Simulation summary

barium beryllium oxide (BaBeO2) (Cmcm), interstitial Au | r2SCAN, against HSE06's band edges | E_C − E_D 1.89 eV | depth of the deepest CTL from the closest band edge 1.89 eV | acceptor ionization energy ΔE_A from the valence band edge 2.48 eV
SiAs4Te7 (P-3m1) | r2SCAN+D4 | shear modulus G 25 GPa | Young's modulus E 61 GPa
calcium nickel silicide (Ca2NiSi3) (Fmmm), (111) facet | r2SCAN | molecular NH3 adsorption energy (DFT, r2SCAN) -0.76 eV
CuZnSc2GaO6 (P21/m) | r2SCAN | bulk modulus B 159 GPa
Cs4Na3CaSbTe3 (P4/nmm) | r2SCAN+rVV10 | ρ_calc 3.92 g cm⁻³ | E_hull (compound itself excluded from the hull) 2 meV/atom | cohesive energy of the solid 2.77 eV atom⁻¹
titanium oxide (TiO2) (Pc) | r2SCAN | calculated minimum direct band gap 2.58 eV; vs lab value: TiO2 (anatase, I41/amd): smallest direct gap 3.98 eV (experiment quoted from earlier work)
magnesium nitride (Mg3N2) (R-3) | r2SCAN | average volume per atom 13.6 Å^3/atom
lithium titanium nitride (Li9Ti20N30) (C2) | r2SCAN | average volume per atom 9.5 Å^3/atom